PET-OMat-S (machine-learned potential) predicts that Y3V3Tl2C2 in P-4m2 has a V/N of 18.9 Å³/atom.

SevenNet-0 (machine-learned potential) predicts that orthorhombic ordered Ba0.5Ca0.5TiO3 in Imm2, No. 44 has a softest optical mode frequency at q = 0 (negative if unstable) of -100.1 cm⁻¹.

PBE predicts that trigonal indium gallium aluminum nitride InGaAlN3 in P3m1, No. 156 (under biaxial strain of +2.25% in the (0001) plane, other dimensions fixed) has a harmonic average of the effective mass of holes over crystal directions of 0.474 m₀.

PBEsol gives T′-phase lanthanum cuprate (+1% uniaxial strain parallel to [100]) an E_strain of 0.602 meV per atom and a uniaxial normal stress (compression negative) of 1.502 GPa.

PBEsol predicts that hexagonal rubidium silver telluride Rb5AgTe3 in P-62m, No. 189 has a softest optical mode frequency at q = 0 (negative if unstable) of 13.05 cm⁻¹.

r2SCAN predicts that TiMoS3 in P21/m has a D(E) averaged from about 0.2 eV below to about 0.2 eV above E_F of 0.330 states/eV per atom.

Experiment gives TiO2 (P42/mnm) at ambient pressure a volume of 10.40 Å³/atom (diffraction). PBE predicts that rutile titanium dioxide (at 12 GPa) has a V/N of 10.1 Å³/atom.

MACE-MPA-0 (machine-learned potential) gives NaLiO in P63/mmc a V/N of 11.0 Å³/atom.

HSE06 gives a two-dimensional (2D) nanosheet of Sc2SeTe2 a computed minimum direct band gap of 2.042 eV.

PBEsol gives ZnHgTe2 in P4/mmm a formation energy from the elements of -0.09 eV per atom.

PBE predicts that orthorhombic ordered AlAs0.75Sb0.25 in Pmm2, No. 25 ((100) in-plane biaxial strain of -2.4%) has an E_strain of 12.23 meV per atom and an average in-plane stress (tensile positive) of -3.274 GPa.

PBE predicts that a two-dimensional (2D) nanosheet of indium oxychloride (InOCl) (+2.4% equibiaxial in-plane strain) has an E_vac − E_CBM of 5.44 eV.

PET-OMat-S (machine-learned potential) predicts that a two-dimensional (2D) nanosheet of SnHfS2Se2 (+3% equibiaxial in-plane strain) has an E_strain of 15.03 meV per atom and an average in-plane stress (tensile positive) of 1.711 N/m.

vdW-DF gives cotunnite-type stannous chloride ((100) in-plane biaxial strain of +1.5%) (remark: doubtful) an average electron effective mass of 0.96 m₀.

PET-MAD-S 1.6 (machine-learned potential) predicts that rhombohedral B4C3 in R-3m, No. 166 has a formation energy from the elements of 0.20 eV per atom.

PBE predicts that orthorhombic ordered Sc0.5Al0.5N in Pmmn, No. 59 has a V/N of 10.1 Å³/atom.